Computed values

Within DFT (LDA), tetragonal H$_{2}$Zr is found to have a cell volume per atom of 8.8 Å^3/atom. In experiments on it, the volume is 9.13 Å³/atom (diffraction).

Within DFT-PBE, γ-AlTi (P4/mmm) (+3% biaxial strain in the (001) plane) is found to have a cell volume per atom of 16.6 Å^3/atom.

Within EAM (force field), Ag$_{3}$Ta (Pm$\bar{3}$m) is found to have a cell volume per atom of 17.1 Å^3/atom.

InP (at 2 GPa) was studied in Vashishta (force field), where its cell volume per atom equals 24.6 Å^3/atom. Experimentally, InP (F-43m) at ambient pressure has a volume of 25.03 Å³/atom (diffraction).

w-BN (P6$_{3}$mc) was studied in r2SCAN+D3(BJ), where its cell volume per atom equals 5.8 Å^3/atom. As measured, BN (F-43m) has a volume of 5.91 Å³/atom (diffraction).

half-Heusler PdSbSc (at 1.5 GPa) was studied in DFT-PBEsol, where its cell volume per atom equals 20.5 Å^3/atom.

Li (Im$\bar{3}$m) (started as bcc) was studied in PET-OMat-S (machine-learned potential), where its cell volume per atom equals 20.2 Å^3/atom. Experimentally, it has a volume of 21.61 Å³/atom (293 K, diffraction).

sellaite (F$_{2}$Mg) (at 3 GPa) was studied in DFT-PBE, where its cell volume per atom equals 11.0 Å^3/atom. As measured, F2Mg (P42/mnm) at ambient pressure has a volume of 10.73 Å³/atom (diffraction).

Within DFT-PBEsol, KNa (Pm-3m) is found to have a cell volume per atom of 52.0 Å^3/atom.

Within PET-MAD-S 1.6 (machine-learned potential), cubic BP (at 3 GPa) is found to have a cell volume per atom of 11.5 Å^3/atom. As measured, BP (F-43m) at ambient pressure has a volume of 11.77 Å³/atom (diffraction).

Within PW91, delta-CuTi is found to have a cell volume per atom of 14.2 Å^3/atom. Experiment gives it a volume of 14.08 Å³/atom (diffraction).

cubic Laves phase Ir$_{2}$Sr (-3% biaxial strain in the (001) plane) was studied in DFT-PBEsol, where its cell volume per atom equals 18.1 Å^3/atom.